First-principles data

| Compound | Symmetry | Case | Method | Volume [Å³/atom] | experiment |
|---|---|---|---|---|---|
| Ti$_{2}$ZnGa$_{3}$ | Cmmm | -0.5% [100] uniaxial strain | HSE | 15 | - |
| hexagonal Pd$_{2}$Si | - | -3% isotropic strain within the (11$\bar{2}$0) plane | HISS | 14 | unstrained Pd2Si (P-62m): volume = 13.94 Å³/atom (diffraction) |
| SnIn$_{2}$GeP$_{4}$ | Fmm2 | +1.5% isotropic strain within the (001) plane | r²SCAN | 24 | - |
| Ir$_{6}$Cu$_{3}$AlIn$_{2}$ | C2/m | - | r²SCAN | 14 | - |
| W$_{3}$SSe$_{5}$ | Cm | - | r²SCAN+rVV10 | 21 | - |
| LuAsSb | P4/nmm | - | r²SCAN | 24 | - |
| BaCu2AlS4 | I-42m | - | SevenNet-0 (machine-learned potential) | 22 | - |
| FePt$_{3}$ | I4/mmm | -1.5% isotropic strain within the (001) plane | DFT-LDA | 14 | unstrained FePt3 (Pm-3m): volume = 14.42 Å³/atom (diffraction) |